Simulation summary

crystal  symmetry  case  theory  remark  result  experimental value
wurtzite GaAs  P6₃mc, no. 186  -  GFN1-xTB (tight binding)  -  volume 24.1 Å³ per atom  GaAs (F-43m): volume 22.59 Å³/atom (diffraction)
Mg₆As₂BiSb  Fmm2, no. 42  -  DFT-PBE  -  lattice parameter a 8.845 angstrom; unit-cell parameter b 9.362 angstrom; lattice constant c 13.24 angstrom  -
ordered Ta₀.₅Nb₀.₅Ga₃(010) surface  C2/m, no. 12  3.8 Å thick film  DFT-PBE  -  average nearest-neighbor distance 2.589 angstrom; film thickness (nucleus to nucleus) 2.770 angstrom; shortest nearest-neighbor distance 2.560 angstrom  -
rock-salt LiCl  Fm-3m  -  DFT-PBE  -  lattice parameter a 5.145 angstrom; crystal density 2.068 g/cm³; average nearest-neighbor distance 2.572 angstrom; shortest nearest-neighbor distance 2.572 angstrom  a = 5.14 Å (298 K), density 2.05 g/cm³ (initial density of shock specimen)
Mg5ZnO6  P2/m  neutral O vacancy (site 3 of 4), 24-atom cell, from the pure elements  DFT-PBE  -  E_f 5.37 eV  -
wurtzite BP(10-10) surface  -  5.5 Å thick film  WC  -  E_vac − E_VBM 5.29 eV  -
TaTiCN  R3m, no. 160  B_C, 1 out of 7  DFT-r2SCAN  -  DOS within ~0.4 eV of EF 0.313 states/eV per atom  -
TiV3O8  Cm  -  PET-OMat-S (machine-learned potential)  -  volume 12.1 Å³ per atom  -
Y2Re4SiGeC2  Amm2  -  PET-OMat-S (machine-learned potential)  -  heat of formation -0.39 eV/atom  -
Ga2Al3As5  Cm  -  DFT (LDA)  -  CBM effective mass 0.07 m_0  -
intermetallic AuSn₄  -  (001) slab, ~10 Å thick, outermost Sn replaced by Pd  optB88-vdW  doubtful  DOS within ~0.2 eV of EF 0.541 states/eV per atom  -
InAlGaAs3  C2221  (110) surface, 16.5 Å film  DFT-r2SCAN  -  E_vac − E_VBM 4.85 eV  -
tungsten molybdenum oxide (W₂MoO₉)  Cmmm, no. 65  -  DFT-PBEsol  -  volume 15.0 Å³ per atom  -
yttrium tantalum oxide (YTaO₄)  P2₁, no. 4  (100) face, 15.5 Å thick film  DFT-PBE  -  E_vac − E_VBM 6.76 eV  -
vanadium niobium oxide (VNbO₄)  Imm2, no. 44  (100) face, 6.0 Å thick film  DFT-PBE  -  DOS within ~0.2 eV of EF 0.324 states/eV per atom; spin polarization P close to the Fermi level 98.09 %; largest single-site spin moment (m_max) 1.599 μ_B  -
intermetallic AgAu  -  (101) slab, around 10 Å thick, {111} surface in the parent cubic setting, substitutional Fe on the outermost Ag sites  DFT-PBE  -  work function 4.77 eV  -
r-BN  -  freestanding sheet, layer count 2  optB86b-vdW  doubtful  conduction band minimum below the vacuum level 1.58 eV  BN (cubic, F-43m): electron affinity -0.3 eV
fcc Co(001) surface  -  8.7 Å thick film  DFT-PBEsol  -  work function 4.80 eV  Co (fcc, Fm-3m): work function 5 eV
monoclinic HfO₂(010) surface  P2₁/c, no. 14  10.3 Å thick film  HSE06@PBE  -  computed band-gap energy 3.28 eV  bulk HfO2 (monoclinic, P21/c): band gap 5.8 eV
copper oxide (Cu₂O)  Pn-3m, no. 224  -  PBEsol0  -  computed band-gap energy 2.71 eV  band gap 2.1 eV (direct)
Ti₂N₂O(110) surface  Cmc2₁, no. 36  15.4 Å thick film  DFT-PBEsol  -  average nearest-neighbor distance 1.829 angstrom; film thickness (nucleus to nucleus) 13.52 angstrom; shortest nearest-neighbor distance 1.758 angstrom  -
MoSSe  P-3m1, no. 164  Cr_Mo, biaxially strained by -3% in the ordered crystal's own (0001) plane, 1 out of 8  PBE+D3(BJ)  doubtful  substitution energy 0.59 eV  -
4H-ZnS  -  In_Zn (site 1 of 2), 25% In substitution  DFT-PBE  -  lattice parameter a 3.896 angstrom; lattice constant c 13.60 angstrom; avg. dopant–NN distance (4 neighbors) 2.684 angstrom; per-atom volume change ΔV/V0 10.74 %  -
Y₂LaH₆F₃  R-3m, no. 166  -  DFT-PBEsol  -  heat of formation -1.68 eV/atom  -